First-principles data

Formula  Space group  Case  Method  Volume [Å3/atom]  observed
PtNi3GeSi3  #6  -  PET-OMat-S (machine-learned potential)  13.3  -
B2 ZrPd  #221  -  SCAN  18.4  -
HfZrW4 intermetallic  #216  -  MACE-MPA-0 (machine-learned potential)  18.7  -
lead zirconium titanium oxide Pb2ZrTiO6  #25  -  PBE  14.3  -
GeSiC2  #156  P3m1 chemical order, 12% hetero-pairs  PBEsol  11.2  -
Ag11CuSn4 intermetallic  #42  under biaxial strain of +3% in the (010) plane  r2SCAN  19.1  -
ScPb2PS6  #225  -  PBEsol  20.5  -
chromium gallium oxide Cr3GaO  #221  P = 5 GPa  PBEsol  10.6  -
InAlSb2  R3m  -  revPBE  33.6  -
indium gallium antimonide InGaSb2  #8  -  PET-MAD-S 1.6 (machine-learned potential)  25.7  -
Co2Ni2SiGe  P-6m2  at 4 GPa  PET-OMat-S (machine-learned potential)  11.0  -
niobium tungsten molybdenum sulfide NbWMoS6  #8  under biaxial strain of +1.5% in the (010) plane  GFN1-xTB (tight binding)  17.2  -
SnCd3Se3Te  P4mm  -  rev-vdW-DF2  25.5  -
Mo2Co intermetallic  #225  P = 8 GPa  AM05  14.6  -
iron cobalt boride FeCoB  #38  -  PBE  8.8  -
Cd7S3Se2Te2  #44  under biaxial strain of -0.5% in the (010) plane  SevenNet-l3i5 (machine-learned potential)  29.7  -
NbNi2In intermetallic  #123  -  PET-OMat-S (machine-learned potential)  15.5  -
HfRe2 intermetallic  #194  -  r2SCAN  17.0  -
Ta5NbC2N4  Cm  +1.5% uniaxial strain along [001]  PBE  11.9  -
tin germanide SnGe  #44  -  PET-OMAD-S (machine-learned potential)  28.5  -
Ti3Al5 intermetallic  #47  under biaxial strain of +1% in the (010) plane  EAM (force field)  17.3  -
Ru11Pt intermetallic  #25  -  RPBE  14.1  -
niobium tantalum carbide NbTa2C3  #164  -  PBEsol  11.0  -
Zn4GaAl7  R3m  -  PBEsol  17.5  -
gallium antimonide GaSb  -  -  PW91  30.0  -
cesium copper titanium selenide Cs2Cu2TiSe4  #132  -  CHGNet 0.3.0 (machine-learned potential)  28.3  volume = 27.08 Å³/atom (153 K, diffraction)
wurtzite ZnS  #186  +1.6% [11-20] uniaxial strain  PET-OMAD-S (machine-learned potential)  19.4  unstrained ZnS (P63mc): volume = 19.81 Å³/atom (diffraction)
NaVS2  C2/m  +4.5% biaxial strain in the (001) plane  MACE-MPA-0 (machine-learned potential)  18.9  unstrained NaVS2 (R3m): volume = 16.98 Å³/atom (diffraction)
InGaAsSb  #160  -  PBEsol  28.4  -
NbTaSiGe  Pmm2  at 16 GPa  PET-OMAD-S (machine-learned potential)  14.9  -
lithium tungsten oxide LiW2O4  #227  P = 3 GPa  PBEsol  10.1  -
indium gallium aluminum arsenide In3Ga2AlAs6  #156  -  GFN1-xTB (tight binding)  24.9  -